Calculated properties

rhombohedral Cd6Ni (No. 148) / r2SCAN-L / average DOS within approximately ±0.2 eV of the Fermi level 0.319 states/eV per atom
tetragonal SrNi2Pb2 (No. 139) / hybrid DFT (HSE06) / theoretical E_g 0.0 eV
orthorhombic GaBN2 (No. 51) / rev-vdW-DF2 / lowest ω_opt(Γ) (< 0 if imaginary) -44.62 cm⁻¹
tetragonal Mn2Fe3Pt2Ni3 (No. 123) / DFT-PBEsol (remark: not the ground state) / volume 12 Å³/atom
tetragonal WCu3 (No. 139) / RPA@r2SCAN (remark: doubtful: it includes the strain energy of another functional's geometry) / ΔH_f 0.5 eV atom⁻¹
spinel ZnGa2O4 (No. 227), +1.5% biaxial strain in the (001) plane, other dimensions held / hybrid DFT (HSE06) / average electron effective mass 0.26 m_e
rhombohedral Ag3TaSeTe3 (No. 160) / MVS / harmonic mean of the directional hole effective masses 0.498 m_e
CaTl2I4 (C2/m) / hybrid DFT (HSE06) / average electron effective mass 0.41 m_e
tetragonal ordered NaIn0.5Al0.5Te2 (No. 82) / LDA+SOC / average electron effective mass 0.18 m_e
tetragonal LaNiAs2 (No. 129), +2% biaxial strain in the (001) plane, other dimensions held / HISS+SOC / theoretical E_g 0.0 eV
tetragonal CoPt2Pd2 (No. 139) / EAM (force field) / G_VRH 62.28 GPa / Young's modulus E in the Hill approximation 172.0 GPa / C11 354.1 GPa / C12 176.2 GPa / C13 213.5 GPa / C33 261.2 GPa
monoclinic TaPt3Se8 (No. 12), +1.6% uniaxial strain along [001], other dimensions held / r2SCAN+D3(BJ) / mean nearest-neighbour (NN) spacing 2.533 Å / shortest Ta–X distance (X in the first shell) 2.583 Å / maximum distance from Ta to its first-shell neighbors 2.610 Å
tetragonal Mo2WGe2 (No. 127) / PET-OMat-S (machine-learned potential) / volume 15 Å³/atom
orthorhombic SrCaCuO2F2 (No. 63) / DFT-PBEsol (remark: without LO-TO splitting) / top zone-centre optical mode 530 cm⁻¹
trigonal ordered Zr0.75Ti0.25Sb0.5As0.5 (No. 164), P3m1 order with 5% unlike pairs / PET-MAD-S 1.6 (machine-learned potential) / bulk modulus K 104 GPa
orthorhombic Pb2CdSnS4 (No. 65) / PET-MAD-S 1.6 (machine-learned potential) / volume 25 Å³/atom
Nb4InSnC2 (P-6m2) / hybrid DFT (HSE06) / average DOS within approximately ±0.2 eV of the Fermi level 0.375 states/eV per atom / G_VRH 101.6 GPa / Young's modulus E in the Hill approximation 255.4 GPa / C11 302.7 GPa / C12 86.80 GPa / C13 128.0 GPa
monoclinic NbMoSe5 (No. 11), on the lattice of NbCrSe5 / rev-vdW-DF2 / theoretical E_g 0.0 eV
orthorhombic Al2O3 (No. 62) / DFT-PBEsol / volume 11 Å³/atom [experimental value: Al2O3 (R-3c): volume = 8.50 Å³/atom (diffraction)]
TiMnSe4 (P2/m) / vdW-DF / average DOS within approximately ±0.2 eV of the Fermi level 0.361 states/eV per atom / spin polarization near E_F -18.18 % / highest spin moment of any atom 2.775 Bohr magnetons
SrCoZn3 (Pm-3m), at 15 GPa / DFT (r2SCAN) / average DOS within approximately ±0.2 eV of the Fermi level 0.379 states/eV per atom
Hf3NbMn4 (Pmmm) / MACE-MPA-0 (machine-learned potential) / bulk modulus K 152 GPa
tetragonal Ba2CaCu2Tl2O8 (No. 139), at 8 GPa / SG4 / average DOS within approximately ±0.4 eV of the Fermi level 0.154 states/eV per atom
Fe4Pt3Ni (Pmmm) / DFT-PBEsol / ΔH_f -0.2 eV atom⁻¹
rhombohedral CsCrTe2 (No. 160), at 1.5 GPa / DFT-PBEsol / net magnetic moment μ 0.8 μ_B/atom
Y2Ir6Al3B (P-6m2) / PBEsol+SOC / average DOS within approximately ±0.4 eV of the Fermi level 0.531 states/eV per atom
orthorhombic W2RuCo5 (No. 38) / PET-OMat-S (machine-learned potential) (remark: without LO-TO splitting) / top zone-centre optical mode 294 cm⁻¹
orthorhombic ordered Mg0.5Zn0.5Se (No. 25) / hybrid DFT (HSE06) / ΔE vs. I-42d order 3.177 meV per atom
monoclinic ordered Zr0.5Ti0.5AsSe (No. 12) / PET-OMAD-S (machine-learned potential) / bulk modulus K 94 GPa
In4GaScN6 (Pmm2) / GFN1-xTB (tight binding) / volume 13 Å³/atom
orthorhombic Tl2PdO2 (No. 71) / MACE-MPA-0 (machine-learned potential) / volume 18 Å³/atom
monoclinic C10H4Br2N4S4 (No. 14), at 2 GPa / HSE06+D3(BJ) / average electron effective mass 1.40 m_e